Computed values

When HfMoN2 (space group P-3m1) is calculated with DFT (PBE), the volume per atom is 11.0 Å³/atom. When ScVSi (space group Pnma) is calculated with DFT (PBE), the volume per atom is 16.6 Å³/atom. When ordered Ga0.5In0.5 (space group R-3m) is calculated with MS2, the volume per atom is 21.6 Å³/atom. When SrMnC2O6 (space group R-3m) is calculated with PBE+U, the volume per atom is 12.7 Å³/atom. We ran r2SCAN meta-GGA on 3C-SiC (space group F-43m) (-3% uniaxial strain along [110]) and found that its volume per atom is 10.2 Å³/atom. In the lab, unstrained SiC (F-43m) shows a volume of 10.35 Å³/atom (diffraction). When InBPSb (space group R3m) is calculated with r2SCAN meta-GGA, the volume per atom is 21.9 Å³/atom. We ran DFT (PBE) on LiNiAsO4 (space group I-4) and found that its volume per atom is 13.2 Å³/atom. We ran r2SCAN meta-GGA on Hf3Ti4N7 (space group R-3m) and found that its volume per atom is 10.4 Å³/atom. When Ca2SrTi3O9 (space group Amm2) (-3% uniaxial strain along [100]) is calculated with rigid-ion Morse (force field) (remark: doubtful), the volume per atom is 11.5 Å³/atom. When fluorite-type PtAl2 (space group Fm-3m) is calculated with EAM (force field), the volume per atom is 16.9 Å³/atom. In the lab, PtAl2 (Fm-3m) shows a volume of 17.20 Å³/atom (diffraction). We ran MACE-MPA-0 (machine-learned potential) on SnSSe (space group Cc) (-1.6% uniaxial strain along [010]) and found that its volume per atom is 31.0 Å³/atom. When L12 FeNi3 (space group Pm-3m) is calculated with EAM (force field), the volume per atom is 10.4 Å³/atom. Experimentally, it has a volume of 11.14 Å³/atom (diffraction).